DFT results

Crystal  Space group  Theory  G [GPa]  Young's modulus [GPa]  ν  Calculated density [g/cm3]  Bulk modulus B [GPa]  Universal elastic anisotropy (A_U)  measured
intermetallic Sc3Ni4Al2  C2/m, monoclinic  DFT-r2SCAN  42.6  113  0.33  5.04  102  0.96  -
intermetallic Y2Ir3PtAl4  P-4m2, tetragonal  DFT-r2SCAN  44.5  121  0.37  9.84  151  0.13  -
intermetallic BaAg3Au2  P6/mmm, hexagonal  DFT-r2SCAN  19.6  54.1  0.38  10.5  72.5  0.08  -
GaPTeS3  P1, triclinic  r2SCAN+rVV10  16.2  40.2  0.24  3.57  23.7  3.6  -
intermetallic Mg2Rh3Al  Cmmm, orthorhombic  DFT-r2SCAN  84.2  213  0.27  7.52  152  0.04  -
intermetallic MgV4Ir5  P4/mmm, tetragonal  DFT-r2SCAN  123  313  0.28  14.1  233  0.55  -
V3Ga  Cmcm  DFT-r2SCAN  86.3  219  0.27  6.80  158  0.28  V3Ga (A15 (Cr3Si type), Pm-3n): density = 6.6 g/cm³
RbAgSb2S4  C2/c  r2SCAN+rVV10  10.0  26.0  0.30  4.21  19.8  1.4  -
Y4As2PSe  P2/m  DFT-r2SCAN  58.9  144  0.22  5.32  85.0  0.52  -
ScSbTe  Pnma, orthorhombic  r2SCAN+rVV10  40.3  101  0.26  6.47  68.7  0.30  -
Ba2Mg3Au2  C2/m  DFT-r2SCAN  15.2  39.6  0.30  6.11  33.2  0.60  -
Sc6Pt5Ge  P2/m  DFT-r2SCAN  33.4  92.6  0.39  10.2  134  1.1  -
C14H18N12O8Zn  P-1, triclinic  r2SCAN+rVV10  6.5  17.1  0.31  1.78  12.9  6.8  -
intermetallic VMo5  Cmmm, orthorhombic  DFT-r2SCAN  117  307  0.30  9.65  262  0.35  -
MgAg2SiSe4  I-42m, tetragonal  r2SCAN+rVV10  13.7  38.1  0.39  4.89  56.7  0.45  -
delafossite CuGaO2  R-3m  DFT-r2SCAN  65.9  176  0.33  6.30  166  2.4  density = 6.034 g/cm³ (X-ray), bulk modulus = 202 GPa (delafossite, powder)
C8H5N4NaO4  P-1  r2SCAN+rVV10  8.1  21.3  0.31  1.65  15.0  4.1  -
Ba2InSn7  P-4m2  DFT-r2SCAN  8.6  24.1  0.40  6.24  40.0  3.4  -
C6H4N2O4  P2_1/c, monoclinic  r2SCAN+rVV10  5.6  15.0  0.34  1.76  15.4  3.1  -
intermetallic ZrNi2ZnAl4  I4/mmm, tetragonal  DFT-r2SCAN  87.4  214  0.22  5.51  130  0.05  -
calcium manganese germanide CaMn3Ge2  P6_3/mmc, hexagonal  DFT-r2SCAN  33.9  85.2  0.26  5.21  56.8  0.27  -
K3AlO3  C2/m  DFT-r2SCAN  17.4  46.4  0.33  2.66  44.5  2.9  -
intermetallic Sr2IrGa2  C2/m, monoclinic  DFT-r2SCAN  21.6  56.2  0.30  6.56  45.1  0.64  -
intermetallic Rh3Cu  C2/m, monoclinic  DFT-r2SCAN  119  308  0.29  11.6  247  0.53  -
chromium gallium silicide Cr6GaSi  Pm-3, cubic  DFT-r2SCAN  119  251  0.05  6.85  93.7  0.01  -
intermetallic MgVZn6  P4/mmm, tetragonal  DFT-r2SCAN  43.7  112  0.28  6.54  86.3  1.7  -
Sn2AsP  R-3m, rhombohedral  DFT-r2SCAN  46.3  116  0.25  6.32  76.7  0.45  -
Ba2InGa2As4  C2/m  r2SCAN+rVV10  21.8  56.9  0.30  5.82  48.1  0.73  -
barium nickel oxide Ba2Ni3O8  C2/m, monoclinic  r2SCAN+U  40.3  109  0.35  5.65  119  2.2  -
intermetallic LaPt6Ga4  P-6m2, hexagonal  DFT-r2SCAN  45.2  125  0.38  14.3  175  0.01  -
strontium calcium boride SrCaB12  P4/mmm, tetragonal  DFT-r2SCAN  105  257  0.22  2.96  154  2.2  -
AgSbF6 (silver hexafluoroantimonate)  Fm-3m, cubic  DFT-r2SCAN  6.0  16.9  0.41  3.54  31.1  23  AgSbF6 (KSbF6 type, cubic, Ia-3): density = 4.75 g/cm³ (pycnometry)